Calculated properties

With optPBE-vdW, we obtain for Ag-site Li in cubic CaMgAgGa in #216 (1 in 8) an average DOS within approximately ±0.4 eV of the Fermi level of 0.458 states/eV per atom.
Calculations on a (11-20) surface slab of MgZnIn (about 9 Å thick, with Sn for the outermost In) with DFT (PBEsol) yield a calculated band gap of 0.00 eV.
Calculations on tetragonal ZrNb4VIr2 in #115 with PET-MAD-S 1.6 (machine-learned potential) yield a Hill shear modulus of 68.66 GPa, an aggregate Young's modulus Y (VRH) of 182.2 GPa, a second-order elastic constant C11 of 298.1 GPa, a second-order elastic constant C12 of 122.3 GPa, a second-order elastic constant C13 of 112.2 GPa and a second-order elastic constant C33 of 287.9 GPa.
Calculations on the orthorhombic MgCoAs(110) surface in #62 (10.1 Å film) with DFT-LDA yield an average DOS within approximately ±0.2 eV of the Fermi level of 0.706 states/eV per atom, a near-E_F spin polarization of -16.78 % and a highest spin magnetic moment among all atomic sites of 0.991 μB.
Calculations on a neutral missing Ga atom in tetragonal BaZn3Ga in #107 (25-atom cell, from the pure elements) with OFR2 (remark: doubtful: it includes the strain energy of another functional's geometry) yield a defect formation enthalpy ΔH_f of 1.01 eV.
With DFT (PBEsol), we obtain for Zr-site Sn in rhombohedral Zr2ZnN in #166 (1 in 14) a ΔE_sub of 1.74 eV.
Calculations on the tetragonal BaGaSbF(100) surface in #129 (9.6 Å film) with TM yield an ionization potential (IP) of 3.43 eV.
In the lab, CdI2 (P63mc) shows a smallest direct gap of 3.8 eV (at an unstated temperature, by optical reflectivity, on a single crystal). Calculations on an atomically thin sheet of trigonal cadmium(II) iodide (CdI2) in #164 (4 layers) with HSE03 yield a calculated E_g^dir of 3.275 eV and a direction-averaged hole mass m_h (harmonic mean) of 0.863 m_0.